Computed values

| crystal | space group | measured | functional | remark | result |
|---|---|---|---|---|---|
| ordered Hf$_{0.2}$Ti$_{0.8}$O$_{2}$ | P4$_{2}$/mnm, no. 136 | - | r2SCAN | - | theoretical E$_{g}$ (direct) 2.43 eV |
| CuGaW2O8 | P2/c | - | HSE06 | - | theoretical E$_{g}$ (direct) 2.04 eV; theoretical band gap with SOC 1.99 eV; density 7.87 g/cm³; energy relative to competing phases 53 meV/atom |
| TiSn$_{3}$O$_{8}$ | P2/c, no. 13 | - | r2SCAN+rVV10 | - | theoretical E$_{g}$ (direct) 3.01 eV |
| CO2 | Cmce | - | HSE06 | - | theoretical E$_{g}$ (direct) 9.05 eV |
| GeO$_{2}$ (germanium oxide) | P6$_{3}$/mmc, no. 194 | GeO2 (rutile, P42/mnm): band gap = 4.68 eV (10 K, optical absorption); GeO2 (α): density = 6.239 g/cm³ | HSE06+D3 | - | theoretical E$_{g}$ (direct) 3.18 eV; theoretical band gap with SOC 2.72 eV; density 5.44 g/cm³; energy relative to competing phases 853 meV/atom |
| NaLiMgSnSe$_{4}$ | P2$_{1}$, no. 4 | - | HSE06 | - | theoretical E$_{g}$ (direct) 2.78 eV; theoretical band gap with SOC 2.68 eV |
| ScInI$_{6}$ | Pnnm, no. 58 | - | HSE06 | - | theoretical E$_{g}$ (direct) 2.40 eV; theoretical band gap with SOC 2.17 eV |
| GaAl$_{5}$Sb$_{6}$ | P31m, no. 157 | - | HSE06 | - | theoretical E$_{g}$ (direct) 1.44 eV; theoretical band gap with SOC 1.08 eV |
| BiMgO$_{3}$ | R3, no. 146 | - | HSE06 | - | theoretical E$_{g}$ (direct) 2.63 eV; theoretical band gap with SOC 1.98 eV |
| CaYAlTiO6 | Pc | - | HSE06 | - | theoretical E$_{g}$ (direct) 5.01 eV; theoretical band gap with SOC 4.99 eV |
| Cu$_{2}$ThUN$_{2}$Se$_{2}$ | Pmma, no. 51 | - | HSE06 | - | theoretical E$_{g}$ (direct) 1.78 eV; density 9.18 g/cm³; energy relative to competing phases -22 meV/atom |
| ErGaO3 | P63cm | - | HSE06 | 4f levels left out | theoretical E$_{g}$ (direct) 4.75 eV; theoretical band gap with SOC 4.69 eV |
| Ta$_{3}$Ir$_{4}$Al$_{2}$Sb$_{3}$ | Fmm2, no. 42 | - | r2SCAN+rVV10 | - | theoretical E$_{g}$ (direct) 0.91 eV |
| Cs8 I6 Pd1 | Fm-3m | - | HSE06 | - | theoretical E$_{g}$ (direct) 1.81 eV; theoretical band gap with SOC 1.77 eV |
| Cd2V2O7 | C2/m | - | HSE06 | - | theoretical E$_{g}$ (direct) 4.35 eV; density 4.67 g/cm³; energy relative to competing phases -43 meV/atom |
| K$_{2}$GaAlSe$_{4}$ | I$\bar{4}$2m, no. 121 | - | HSE06 | - | theoretical E$_{g}$ (direct) 3.56 eV; theoretical band gap with SOC 3.42 eV; density 3.81 g/cm³; energy relative to competing phases 37 meV/atom |
| Ca2SiS4 | P21 | - | HSE06 | - | theoretical E$_{g}$ (direct) 4.06 eV |
| NaAl(CO3)(OH)2 | Imma | - | r2SCAN | - | theoretical E$_{g}$ (direct) 5.99 eV |
| LiSbS2 | Pnma | - | HSE06 | - | theoretical E$_{g}$ (direct) 2.40 eV |
| KCuNpS$_{3}$ | Cmcm, no. 63 | - | HSE06 | - | theoretical E$_{g}$ (direct) 1.99 eV; theoretical band gap with SOC 1.87 eV; density 5.01 g/cm³; energy relative to competing phases -65 meV/atom |
| Sr$_{4}$Zr$_{3}$O$_{10}$ | Pbca, no. 61 | - | r2SCAN | - | theoretical E$_{g}$ (direct) 4.33 eV |
| NaYZn(SO$_{4}$)$_{3}$ | R3c, no. 161 | - | HSE06 | - | theoretical E$_{g}$ (direct) 6.63 eV |
| vysotskite (palladium(II) sulfide) | - | optical gap = 1.6 eV (at an unstated temperature) | HSE06 | - | theoretical E$_{g}$ (direct) 1.06 eV |
| Sr$_{3}$AlN$_{3}$ | C2/m, no. 12 | - | HSE06 | - | theoretical E$_{g}$ (direct) 2.58 eV; theoretical band gap with SOC 2.35 eV |